At the r²SCAN+U+rVV10 level, FeTa2O6 (P42/mnm) shows a volume of 11.5 Å3/atom. Measurements on FeTa2O6 (P42/mnm) find a volume of 11.58 Å³/atom (diffraction).
At the r2SCAN meta-GGA level, chromium nickel silicide (CrNiSi2) (P-3m1) shows a maximum on-site magnetic moment of 1.30 μ_B, a μ_0M_s of 0.00 T, an absolute spin polarisation at the Fermi level of 0.00 % and a magnetic energy difference ΔE = E_other − EFM (lowest-energy other order) of -35 meV per magnetic atom.